Er2Pd2Pb (P4/mbm): calculated and measured properties

### Volume
| source | value | notes |
|---|---|---|
| r2SCAN | 21.68 Å³/atom | calculated |
| experiment | 21.52 Å³/atom | diffraction |